Simulation summary

[GGA-PBEsol] Ta5Rh (Cmmm), +1% uniaxial strain along [100]: density of states within about 0.2 eV of the Fermi level = 0.709 states/eV per atom, energy relative to the unstrained cell = 0.747 meV/atom, uniaxial stress, positive in tension = 1.601 GPa
[r²SCAN] Sn3S (Pmm2), +3% biaxial strain in the (001) plane, other dimensions held (remark: doubtful: the k-mesh, or the interpolation on it, may be too coarse): density of states within about 0.2 eV of the Fermi level = 0.347 states/eV per atom, mean Fermi velocity = 8.493 10⁵ m/s
[vdW-DF2] WSi4C5 (R3m): density of states within about 0.2 eV of the Fermi level = 0.181 states/eV per atom
[optB88-vdW] V3Pt5 (P4/mmm): density of states within about 0.2 eV of the Fermi level = 0.839 states/eV per atom
[rVV10] MnFe4Co2Pt (I4/mmm), on the lattice of MnFe4Co2Ni: density of states within about 0.2 eV of the Fermi level = 0.989 states/eV per atom, spin polarisation near the Fermi level = -34.11 %, largest spin moment on one atom = 2.652 μB, orbital moment of the most magnetic element = 0.061 μB
[r2SCAN+SOC] ScCuGa2 (Cmcm): density of states within about 0.2 eV of the Fermi level = 0.391 states/eV per atom
[r²SCAN] Ta3Hf2W3 (Immm): density of states within about 0.2 eV of the Fermi level = 0.975 states/eV per atom
[GGA-PBEsol] GdZnSi (P-6m2): density of states within about 0.2 eV of the Fermi level = 0.473 states/eV per atom, mean Fermi velocity = 4.686 10⁵ m/s, spin polarisation near the Fermi level = -21.23 %, shear modulus (Hill average) = 69.85 GPa, Young's modulus (Hill average) = 166.7 GPa, elastic constant C11 = 209.9 GPa
[LDA] NpCo2Ge2 (I4/mmm): density of states within about 0.2 eV of the Fermi level = 2.116 states/eV per atom, spin polarisation near the Fermi level = 72.62 %, largest spin moment on one atom = 3.281 μB
[LDA] TiMo4Al (C2/m), +0.75% uniaxial strain along [001]: density of states within about 0.2 eV of the Fermi level = 0.828 states/eV per atom
[optB88-vdW] Sc4BiTe3 (Pmmm), on the lattice of Sc4BiSe3: density of states within about 0.2 eV of the Fermi level = 0.562 states/eV per atom
[SOGGA] InFeIr2 (Fm-3m), on the lattice of MgFeIr2: density of states within about 0.2 eV of the Fermi level = 0.809 states/eV per atom, mean Fermi velocity = 2.266 10⁵ m/s, spin polarisation near the Fermi level = -77.34 %, largest spin moment on one atom = 3.052 μB
[r²SCAN] Ag5Si (Amm2), +3% uniaxial strain along [100]: density of states within about 0.2 eV of the Fermi level = 0.288 states/eV per atom, energy relative to the unstrained cell = 3.455 meV/atom, uniaxial stress, positive in tension = 2.285 GPa
[optB88-vdW] CaRh3Ge2 (P6/mmm) (remark: doubtful): density of states within about 0.2 eV of the Fermi level = 0.320 states/eV per atom
[TM] TaMo2N3 (R32): density of states within about 0.2 eV of the Fermi level = 0.522 states/eV per atom
[LDA] BiMnF6 (R-3): density of states within about 0.2 eV of the Fermi level = 0.421 states/eV per atom, spin polarisation near the Fermi level = 100 %, largest spin moment on one atom = 3.600 μB
[SOGGA] Sr2Pt3LiSn4 (P-4m2), on the lattice of Sr2Pt3CuSn4 (remark: doubtful): density of states within about 0.2 eV of the Fermi level = 0.442 states/eV per atom
[optB88-vdW+SOC] Mg2Fe3Ga (R-3m): density of states within about 0.2 eV of the Fermi level = 0.950 states/eV per atom, largest spin moment on one atom = 2.124 μB, largest orbital moment on one atom, in size = 0.053 μB
[rVV10] RuPtCuAl (F-43m) (remark: doubtful: the average over energy may be far from the value at the Fermi level itself, and can even change the other way): density of states within about 0.2 eV of the Fermi level = 1.141 states/eV per atom
[LDA+U] SrAgO2 (P4/mmm): density of states within about 0.2 eV of the Fermi level = 0.150 states/eV per atom, mean Fermi velocity = 8.411 10⁵ m/s
[r²SCAN] W (Pm-3n), -1% uniaxial strain along [111] (remark: doubtful: the average over energy may be far from the value at the Fermi level itself, and can even change the other way): density of states within about 0.2 eV of the Fermi level = 0.325 states/eV per atom
[HSE] CrMoRu6 (P-6m2), +1% uniaxial strain along [11-20] (remark: doubtful: the cell isn't fully relaxed): density of states within about 0.2 eV of the Fermi level = 0.831 states/eV per atom, energy relative to the unstrained cell = 0.994 meV/atom, uniaxial stress, positive in tension = 3.534 GPa
[HISS+SOC] Sc6TeSe (Amm2): density of states within about 0.2 eV of the Fermi level = 0.775 states/eV per atom
[WC] L10 CoPt, +1.12% shear strain between [100] and [001]: density of states within about 0.2 eV of the Fermi level = 1.105 states/eV per atom, mean Fermi velocity = 3.755 10⁵ m/s, spin polarisation near the Fermi level = -64.73 %, largest spin moment on one atom = 1.933 μB, energy relative to the unstrained cell = 0.758 meV/atom, shear stress = 1.658 GPa [lab value: CoPt (P4/mmm): ordered moment = 1.7 μB (for Co, on a powder)]
[vdW-DF2] W2MoO6 (P-31m) (remark: doubtful: the average over energy may be far from the value at the Fermi level itself, and can even change the other way): density of states within about 0.2 eV of the Fermi level = 0.577 states/eV per atom
[rev-vdW-DF2] Sc2Rh4CdAl (P4/mmm), on the lattice of Sc2Rh4TlAl: density of states within about 0.2 eV of the Fermi level = 0.334 states/eV per atom
[rev-vdW-DF2] MnS2 (manganese disulfide) (P63mc): density of states within about 0.2 eV of the Fermi level = 0.497 states/eV per atom, spin polarisation near the Fermi level = -13.47 %, shear modulus (Hill average) = 16.81 GPa, Young's modulus (Hill average) = 42.75 GPa, elastic constant C11 = 84.56 GPa, elastic constant C12 = 16.74 GPa
[r2SCAN+rVV10] bcc molybdenum, -2.4% uniaxial strain along [001]: density of states within about 0.2 eV of the Fermi level = 0.572 states/eV per atom, mean Fermi velocity = 8.441 10⁵ m/s, energy relative to the unstrained cell = 13.12 meV/atom, uniaxial stress, positive in tension = -11.17 GPa
[HSE] HfTiPd2Ge4 (P4mm), on the lattice of HfTiNi2Ge4: density of states within about 0.2 eV of the Fermi level = 0.345 states/eV per atom, shear modulus (Hill average) = 83.14 GPa, Young's modulus (Hill average) = 216.8 GPa, elastic constant C11 = 268.6 GPa, elastic constant C12 = 156.5 GPa, elastic constant C13 = 130.3 GPa
[LDA] Rb2NbBr2I4 (C2/m), +1.5% uniaxial strain along [100]: density of states within about 0.2 eV of the Fermi level = 1.091 states/eV per atom
[GGA-PBEsol] Pd2PtC2 (C2), -4.5% biaxial strain in the (010) plane, other dimensions held: density of states within about 0.2 eV of the Fermi level = 0.376 states/eV per atom, energy relative to the unstrained cell = 82.27 meV/atom, mean in-plane stress, positive in tension = -26.95 GPa
[GGA-PBEsol] Zr8Mo (I4/mmm): density of states within about 0.2 eV of the Fermi level = 1.542 states/eV per atom